Computed values

HSE run on monoclinic lutetium oxide hydroxide (LuO(OH)) [P2₁/m] finished: volume = 10.5 Å³/atom
GGA-PBE run on hexagonal V₃Fe₃B₂C [P6̄2m] finished: volume = 9.4 Å³/atom
r²SCAN run on rhombohedral Cu₂SnS₄ [R3̄m] finished: volume = 19.3 Å³/atom
r²SCAN+U run on Na3VNF5 [P-1] finished: volume = 13.8 Å³/atom
r²SCAN+U run on monoclinic Ca₂Fe₃O₇ [C2/m] finished: volume = 10.7 Å³/atom
r²SCAN+rVV10 run on tetragonal Rb₂NbCl₆ [I4/mmm] finished: volume = 27.4 Å³/atom
r²SCAN+rVV10 run on NaTl2Ag3S3 [P63/mmc] finished: volume = 22.3 Å³/atom
r²SCAN+U+rVV10 run on cubic Ba₃Fe₂O₅Br₂ [I2₁3] finished: volume = 21.2 Å³/atom [experiment: volume = 20.86 Å³/atom (diffraction)]